First-principles data

When Fe0.5Ni0.5 (alloy, Fm-3m) is measured, the saturation moment per atom is 1.69 μB (experimental value quoted from Swartzendruber et al.). L10 FeNi was studied in rev-vdW-DF2+SOC, where its net magnetization equals 1.55 μ_B/atom.

Within GGA-PBEsol, Bi2Fe (space group I4/mcm) (AFM ↑↓↑↓) is found to have a net magnetization of 0.00 μ_B/atom.

CoFePt (space group P63/mmc) was studied in DFT-LDA, where its net magnetization equals 1.60 μ_B/atom.

Cu3Mn3Se8 (space group R-3m) (↑↑ spin arrangement) was studied in r2SCAN meta-GGA, where its net magnetization equals 0.64 μ_B/atom.

F6InSbV (space group P3) (up-up-down magnetic order) was studied in DFT-LDA, where its net magnetization equals 0.11 μ_B/atom.

Co3NbV2 (space group P4/mmm) was studied in HSEsol (remark: doubtful: it relaxed to a cell whose proportions differ from the given one's by over 8%), where its net magnetization equals 0.99 μ_B/atom.

CdFe6Si (space group R-3m) (ferromagnetic configuration) was studied in GGA-PBEsol, where its net magnetization equals 1.50 μ_B/atom.

Within r2SCAN meta-GGA, CoPt2Ni6 (space group C2/m) is found to have a net magnetization of 0.80 μ_B/atom.

Mo3S8V (space group P-6m2) (-1.5% isotropic strain within the (0001) plane) was studied in GGA-PBEsol, where its net magnetization equals 0.04 μ_B/atom.

Within r2SCAN meta-GGA, CaK2MnO8V2 (space group P-3m1) is found to have a net magnetization of 0.36 μ_B/atom.

Within GGA-PBEsol, CoCrRhSe4 (space group Cm) is found to have a net magnetization of 0.39 μ_B/atom.

Within r2SCAN meta-GGA, Nb4W2CoPt (space group R-3m) is found to have a net magnetization of 0.13 μ_B/atom.